DFT results

| Compound | Symmetry | System | Method | Remark | Volume [Å³/atom] | experimental value |
|---|---|---|---|---|---|---|
| tantalum niobium nitride TaNbN2 | P-6, no. 174 | +1% uniaxial strain along [0001] | PET-OMAD-S (machine-learned potential) | - | 11 | - |
| cadmium tin oxide CdSn2O3 | C2/m, no. 12 | -1.2% uniaxial strain along [010] | PET-OMAD-S (machine-learned potential) | - | 18 | - |
| SrSnBr4 | P4/nmm | at 3 GPa | optB88-vdW | - | 28 | - |
| Sc3TaO7 | C2221 | - | MACE-MPA-0+D3(BJ) (machine-learned potential) | - | 12 | - |
| Nb2TiRe | P2/m | -1.2% biaxial strain in the (001) plane | PET-OMAD-S (machine-learned potential) | - | 16 | - |
| intermetallic Fe2CoPdNi4 | C2/m, no. 12 | +1.5% uniaxial strain along [010] | EAM (force field) | - | 12 | - |
| nickel nitride Ni4N | P-43m, no. 215 | - | DFT (PBE) | doubtful | 11 | - |
| Hf3Ru3BiAsP | P-6 | at 10 GPa | PET-OMat-S (machine-learned potential) | - | 16 | - |
| CdSeO4 | Cmcm, no. 63 | +2.25% uniaxial strain along [100] | r2SCAN meta-GGA | - | 14 | - |
| MnLiOS | P3m1, no. 156 | - | DFT (PBEsol) | - | 11 | - |
| iron bismuth chloride FeBiCl | Pmn2_1, no. 31 | - | DFT (PBEsol) | - | 21 | - |
| copper gallium oxide CuGaO2 | P3m1, no. 156 | - | PBE+D3 | - | 12 | CuGaO2 (R-3m): volume 11.32 Å³/atom (diffraction) |
| WMoRu6 | P-6m2 | -0.75% uniaxial strain along [1-100] | DFT (PBE) | - | 14 | - |
| TiSi2C3 | P3m1, no. 156 | - | rVV10 | - | 11 | - |
| hafnium tungsten niobium nitride Hf2W2NbN5 | Cm, no. 8 | - | DFT-LDA | - | 11 | - |
| intermetallic Hg3Al | I4/mmm, no. 139 | - | DFT (PBEsol) | - | 22 | - |
| europium platinum nickel boride Eu2PtNi4B3 | P4/mbm, no. 127 | - | PBE+U | - | 15 | - |
| cubic AlLaO3 | - | -1.5% uniaxial strain along [110] | DFT (PBE) | - | 11 | unstrained AlLaO3 (Pm-3m): volume 11.08 Å³/atom (diffraction) |
| aluminum fluoride AlF3 | Pm-3m, no. 221 | -3% biaxial strain in the (001) plane | r2SCAN meta-GGA | - | 11 | unstrained AlF3 (R-3c): volume 10.90 Å³/atom (diffraction) |
| intermetallic Ru7Pt | Im-3m, no. 229 | - | DFT (PBEsol) | - | 14 | - |
| titanium oxide TiO2 | P4_2/nmc, no. 137 | - | PET-OMAD-S+D3(BJ) (machine-learned potential) | - | 9 | TiO2 (P42/mnm): volume 10.41 Å³/atom (diffraction) |
| C4Si | R-3m, no. 166 | - | DFT (PBEsol) | - | 8 | - |
| 9R-BaGeO3 | R-3m | - | DFT (PBE) | - | 14 | - |
| sodium iron fluoride NaFe3F10 | I-42m, no. 121 | - | PBE+U | - | 11 | - |